{"formula": "CuTi4Al5", "sg": "P4/mmm", "xc": "PBEsol", "mean atomic volume [Å^3/atom]": 15.2}
{"formula": "BaZrN2", "sg": "R-3m", "case": "+0.8% (10-10) biaxial strain", "xc": "MACE-MPA-0 (machine-learned potential)", "mean atomic volume [Å^3/atom]": 16.3}
{"formula": "SnGeSe2", "sg": "R-3m", "xc": "r²SCAN", "mean atomic volume [Å^3/atom]": 24.6}
{"formula": "Sc3O4At", "sg": "P4/mmm", "xc": "PBEsol", "mean atomic volume [Å^3/atom]": 15.2}
{"formula": "ordered SnS0.25Se1.5Te0.25", "sg": "P3m1", "xc": "r2SCAN+D3(BJ)", "mean atomic volume [Å^3/atom]": 26.6}
{"formula": "RuCo2Ni2Si10", "sg": "R3m", "case": "pressurized to 3 GPa", "xc": "GFN1-xTB (tight binding)", "mean atomic volume [Å^3/atom]": 14.4}
{"formula": "Hg2ZnS2Se", "sg": "I4mm", "xc": "PBEsol", "mean atomic volume [Å^3/atom]": 20.1}
{"formula": "Zr5Ti3Co2Ag6", "sg": "I4mm", "case": "at 5 GPa", "xc": "r²SCAN", "remark": "doubtful", "mean atomic volume [Å^3/atom]": 17.3}
{"formula": "BaIrGa2", "sg": "P63/mmc", "xc": "r²SCAN", "mean atomic volume [Å^3/atom]": 23.7}
{"formula": "C2HgN2O2", "sg": "Cmce", "xc": "HSE06+D3", "mean atomic volume [Å^3/atom]": 16.1}
{"formula": "TaNbO", "sg": "P4mm", "xc": "r2SCAN+D3(BJ)", "mean atomic volume [Å^3/atom]": 13.2}
{"formula": "Co3Pd2", "sg": "R-3m", "case": "↑↓↑↓ spin stacking of (11-20) planes", "xc": "PBEsol", "mean atomic volume [Å^3/atom]": 12.3}
{"formula": "ordered InP0.5As0.5", "sg": "Pm", "case": "+1.6% (001) biaxial strain", "xc": "r²SCAN", "mean atomic volume [Å^3/atom]": 27.7}
{"formula": "PtCuPS2", "sg": "Cmc21", "xc": "MACE-MPA-0 (machine-learned potential)", "mean atomic volume [Å^3/atom]": 17.0}
{"formula": "GdPt3Ge", "sg": "P4mm", "xc": "r²SCAN", "mean atomic volume [Å^3/atom]": 18.8}
{"formula": "MgBePbSiAs4", "sg": "C2", "xc": "PBEsol", "mean atomic volume [Å^3/atom]": 23.3}
{"formula": "ScZr2Cu3Al3", "sg": "Amm2", "xc": "HISS+SOC", "mean atomic volume [Å^3/atom]": 16.6}
{"formula": "Sc4BiSe3", "sg": "Pmmm", "case": "ε_[010] = -1.2%, uniaxial", "xc": "PET-OMat-S (machine-learned potential)", "mean atomic volume [Å^3/atom]": 22.2}
{"formula": "SbSO", "sg": "I4/mmm", "case": "pressurized to 6 GPa", "xc": "PBEsol", "mean atomic volume [Å^3/atom]": 15.9}
{"formula": "Rh4CuAl3", "sg": "Pmmm", "case": "at 1.5 GPa", "xc": "r²SCAN", "mean atomic volume [Å^3/atom]": 13.0}
{"formula": "ZrNb3Co", "sg": "R3m", "xc": "PBEsol", "mean atomic volume [Å^3/atom]": 16.5}
{"formula": "CuAu-type NbIr", "case": "ε_[001] = -2%, uniaxial", "lab value": "unstrained NbIr (P4/mmm): volume 15.65 Å³/atom (diffraction)", "xc": "PET-OMAD-S (machine-learned potential)", "mean atomic volume [Å^3/atom]": 15.5}
{"formula": "Cu2GeS3", "sg": "Cm", "case": "Imm2 order", "xc": "PET-MAD-S 1.6 (machine-learned potential)", "mean atomic volume [Å^3/atom]": 18.3}
{"formula": "AgPd2Sn4", "sg": "R-3m", "xc": "PBEsol", "mean atomic volume [Å^3/atom]": 21.6}
{"formula": "CaNi2GeSi", "sg": "P4/nmm", "xc": "r²SCAN", "mean atomic volume [Å^3/atom]": 15.5}
{"formula": "C7H5Bi", "sg": "Pc", "xc": "r2SCAN+rVV10", "mean atomic volume [Å^3/atom]": 11.7}
{"formula": "UCu2Ge2", "sg": "I4/mmm", "xc": "r²SCAN", "mean atomic volume [Å^3/atom]": 17.1}
{"formula": "ordered In0.5Ga0.5Sb0.5As0.5", "sg": "Cm", "case": "pressurized to 2 GPa", "xc": "r²SCAN", "mean atomic volume [Å^3/atom]": 27.8}
{"formula": "Mg2PbZnS4", "sg": "P3m1", "xc": "PBEsol", "mean atomic volume [Å^3/atom]": 24.1}
{"formula": "Hf4Pd5In", "sg": "P4/mmm", "xc": "SevenNet-l3i5 (machine-learned potential)", "mean atomic volume [Å^3/atom]": 18.6}
{"formula": "In7Bi3As2Sb2", "sg": "R3m", "xc": "PBEsol", "mean atomic volume [Å^3/atom]": 34.1}
{"formula": "V4Cr", "sg": "R-3m", "xc": "MACE-MPA-0 (machine-learned potential)", "mean atomic volume [Å^3/atom]": 12.9}